First-principles data

formula, symmetry, system, functional, result, expt.
RhTi, P4/mmm, -, DFT-HSE06, cell parameter a 2.931 Å; lattice parameter c 3.400 Å, "a = 2.95, c = 3.36 Å (tetragonally distorted CsCl type)"
chalcopyrite copper gallium telluride, -, at the r2SCAN+rVV10 geometry, DD-RSH-CAM with spin-orbit coupling, calculated bandgap 1.47 eV, band gap 1.18 eV (chalcopyrite)
rutile-type ruthenium oxide, -, -, vdW-DF2, magnetic moment per atom 0.00 μB/atom, -
rock-salt CsH, Fm-3m, -, DFT-PBE, isotropic shear modulus 6.83 GPa; orientation-averaged Young's modulus 16.4 GPa; Poisson's ratio (polycrystalline average) 0.199; elastic stiffness coefficient c11 20.9 GPa; elastic stiffness coefficient c12 3.2 GPa; elastic stiffness coefficient c13 3.2 GPa, -
chalcopyrite copper aluminum sulfide, -, -, r2SCAN0, cell parameter a 5.319 Å; lattice parameter c 10.441 Å, "a = 5.334, c = 10.444 Å (chalcopyrite)"
scheelite-type CaMoO4, I41/a, -, HSEsol, ε_∞ 3.61, -
AlGeNd, I41md, -, DFT (LDA), longitudinal sound velocity 5.19 km s⁻¹; transverse acoustic velocity 3.10 km s⁻¹; Debye temperature (Θ_D) 369 K, -
tetragonal FeTe, P4/nmm, -, PBE0, calculated bandgap 2.75 eV, -
cubic calcium zirconium oxide, Pm-3m, -, SCAN, cell volume per atom 13.9 Å^3/atom, volume 12.99 Å³/atom (diffraction)
skutterudite CeFe4P12, -, -, r2SCAN+rVV10, E_form -0.63 eV atom⁻¹, -
BaCu2GeS4, P3121, -, r2SCAN+rVV10, E_form -0.98 eV atom⁻¹, -
half-Heusler BiErPd, -, -, HSE06+D3, isotropic shear modulus 50.7 GPa; orientation-averaged Young's modulus 131 GPa; Poisson's ratio (polycrystalline average) 0.289; elastic stiffness coefficient c11 165 GPa; elastic stiffness coefficient c12 72.5 GPa; elastic stiffness coefficient c13 72.5 GPa, "Young's modulus 110 GPa (half-Heusler, polycrystal, spark plasma sintered, PEM)"
delta-Y2S3, P21/m, on the r2SCAN structure, DD-RSH-CAM with spin-orbit coupling, calculated lowest direct bandgap 2.79 eV, band gap 2.58 eV (monoclinic)
CsCl-type HfRu, -, -, r2SCAN0, cell parameter a 3.225 Å, a = 3.225 Å (diffraction)
Si2ON2, Cmc21, -, rev-vdW-DF2, calculated bandgap 4.92 eV, -
theta-copper dialuminide, I4/mcm, -, HSE06+D3, E_form -0.13 eV atom⁻¹, formation enthalpy -9.75 kcal/mol (298 K)